Benchmark for SiO2 (P213)

Lattice constant a: calculated: DFT (r2SCAN) 7.098 Å; DFT-PBEsol 7.174 Å; DFT-PBE 7.236 Å | measured: 7.12 Å (high-cristobalite, high-temperature form)
Volume: calculated: CHGNet 0.3.0 (machine-learned potential) 15.84 Å³/atom; revPBE 16.11 Å³/atom; BKS (force field) 14.06 Å³/atom; MACE-MPA-0 (machine-learned potential) 15.86 Å³/atom; DFT-PBEsol 15.39 Å³/atom; DFT (LDA) 12.71 Å³/atom; PET-OMat-S+D3(BJ) (machine-learned potential) 14.45 Å³/atom; DFT (r2SCAN) 14.88 Å³/atom; rigid-ion Morse (force field) 14.16 Å³/atom; DFT-PBE 15.79 Å³/atom; PET-OMAD-S+D3(BJ) (machine-learned potential) 14.23 Å³/atom; r2SCAN+rVV10 14.14 Å³/atom; non-SCC DFTB (tight binding) 14.12 Å³/atom; Tersoff (force field) 16 Å³/atom | measured: 15.29 Å³/atom (diffraction)